NaScBi2O6 in R3
functional: DFT-PBEsol
C33: 126.9 GPa
C44: 49.07 GPa
VRH Poisson's ratio: 0.304
polycrystalline longitudinal sound velocity: 4.904 km s⁻¹
polycrystalline transverse sound velocity: 2.604 km s⁻¹
Debye temperature (elastic): 359.0 K

ReZrSe4 in Cmmm, on the lattice of ReTiSe4
functional: DFT (LDA)
D(E) averaged from about 0.2 eV below to about 0.2 eV above E_F: 0.901 states/eV per atom

Co6Nb4Ta3 in R-3m, #166
functional: r2SCAN-L
remark: doubtful: it includes the strain energy of another functional's geometry
E_f: -0.19 eV/atom

BaLuCuAlO5 in P4mm, on the lattice of BaLuCuFeO5
functional: PBEsol+SOC
calculated band gap: 0.00 eV

Zn3Cd2Mg3O8 in Cm, #8, at 12 GPa
functional: PET-OMat-S (machine-learned potential)
V/N: 12.3 Å³/atom

Pd4NiIr in Amm2, #38, +0.75% biaxial strain in the (001) plane
functional: DFT-PBEsol
first-shell Ir bond distance (max.): 2.761 Å
out-of-plane strain normal to (001): -0.703 %

Ir2Ti in Pnma, #62
functional: DFT-PBEsol
E_f: -0.74 eV/atom

BiIn2Ni2Au2Sb in Pm, #6
functional: DFT-r2SCAN
volumetric mass density: 10.80 g/cm^3
mean nearest-neighbour (NN) spacing: 2.643 Å
unit cell dimension a: 5.294 Å
lattice parameter b: 4.149 Å
unit-cell parameter c: 7.504 Å
∠(a, c) of the conventional cell: 91.83 degrees

BiGaRh2Nb2 in I-42d, #122
functional: DFT (LDA)
harmonic average of the effective mass of holes over crystal directions: 0.405 m0

hydrogen bromide in I4mm, #107
functional: GW (G0W0 from PBE)
calculated band gap: 7.07 eV

C6H4BClF3PO2 in C2/c, #15
functional: HSE06+D3
calculated band gap: 4.32 eV

PbZnY in P63/mmc, #194, -0.75% biaxial strain in the (11-20) plane
functional: DFT-PBEsol
D(E) averaged from about 0.4 eV below to about 0.4 eV above E_F: 0.203 states/eV per atom
E_strain: 0.998 meV atom⁻¹
mean biaxial stress (tension positive): -0.929 GPa

GaInAg2Sr12 in Cmmm, #65
functional: DFT-r2SCAN
V/N: 42.8 Å³/atom

PbSn3Ag4Ba2 in P-4m2, #115
functional: DFT-PBEsol
V/N: 26.3 Å³/atom

TiMoV2N4 in P-6m2, #187, on the lattice of V2MoCrN4
functional: DFT-PBEsol
D(E) averaged from about 0.2 eV below to about 0.2 eV above E_F: 0.523 states/eV per atom
Voigt–Reuss–Hill shear modulus: 247.5 GPa
isotropic Young's modulus in the Voigt–Reuss–Hill (VRH) scheme: 618.7 GPa
C11: 669.7 GPa
C12: 264.2 GPa
C13: 243.6 GPa

C2H6Cd in P21/c
functional: TASK
calculated lowest direct bandgap: 5.335 eV

C7H5Br2NO2 in P-1, #2, -2% uniaxial strain along [001]
functional: rVV10
harmonic average of the effective mass of holes over crystal directions: 2.925 m0
E_strain: 0.073 meV atom⁻¹
uniaxial normal stress (compression negative): -0.078 GPa

Au2Cu3Pd3 in Cmmm, #65, +2% biaxial strain in the (001) plane
functional: DFT-r2SCAN
V/N: 14.5 Å³/atom

CoMn5 in P-62m, #189
functional: MACE-MPA-0 (machine-learned potential)
Voigt–Reuss–Hill shear modulus: 77.37 GPa
isotropic Young's modulus in the Voigt–Reuss–Hill (VRH) scheme: 203.3 GPa
C11: 313.5 GPa
C12: 158.2 GPa
C13: 82.57 GPa
C33: 365.4 GPa

Ge8SiC7 in P3m1, #156
functional: r2SCAN+rVV10
unit cell dimension a: 2.922 Å
unit-cell parameter c: 29.50 Å
volumetric mass density: 5.277 g/cm^3
mean nearest-neighbour (NN) spacing: 1.891 Å
smallest first-neighbour distance of silicon: 1.831 Å
first-shell Si bond distance (max.): 1.831 Å

epsilon-molybdic oxide, -1% biaxial strain in the (001) plane
functional: rev-vdW-DF2
V/N: 12.7 Å³/atom
experiment: unstrained MoO3 (Pnma): volume = 12.69 Å³/atom (diffraction)

Ge3SeTe2 in Immm
functional: GW (G0W0 from r2SCAN)
calculated band gap: 0.18 eV

W3VTa2 in P4/mmm, #123
functional: DFT-r2SCAN
unit cell dimension a: 3.180 Å
unit-cell parameter c: 9.521 Å
volumetric mass density: 16.64 g/cm^3
mean nearest-neighbour (NN) spacing: 2.735 Å

CoFeZr in Imma, #74
functional: SevenNet-l3i5 (machine-learned potential)
V/N: 14.2 Å³/atom

Au3La3AsP2H3 in R3, #146
functional: DFT-PBEsol
E_f: -0.86 eV/atom

Nb5Ba2O9 in P4/mmm, #123, +2% biaxial strain in the (001) plane
functional: DFT-r2SCAN
out-of-plane strain normal to (001): -1.254 %

Ga2Cr in P6/mmm, #191
functional: LDA (VWN)
D(E) averaged from about 0.2 eV below to about 0.2 eV above E_F: 0.696 states/eV per atom
⟨v_F⟩: 3.261 10⁵ m/s
degree of spin polarisation around E_F: 26.95 %
largest local spin magnetic moment μ_spin: 2.414 Bohr magnetons

AlB6As7 in R3, #146
functional: SOGGA
C33: 292.1 GPa
C44: 92.15 GPa
VRH Poisson's ratio: 0.187
empirical-model Hv: 15.30 GPa
polycrystalline longitudinal sound velocity: 7.269 km s⁻¹
polycrystalline transverse sound velocity: 4.508 km s⁻¹

KAsSeTe in R3m
functional: PET-MAD-S 1.6 (machine-learned potential)
lowest optical phonon frequency at Γ (imaginary shown as negative): 37.72 1/cm

LuGaB2O6 in R-3
functional: DFT-HSE06
calculated band gap: 6.86 eV

Au2Lu in P6/mmm, #191, +3.6% uniaxial strain along [0001]
functional: WC
remark: doubtful
E_strain: 8.719 meV atom⁻¹

Co4ZnSi3 in R3, -2.4% biaxial strain in the (0001) plane
functional: DFT-PBEsol
V/N: 10.6 Å³/atom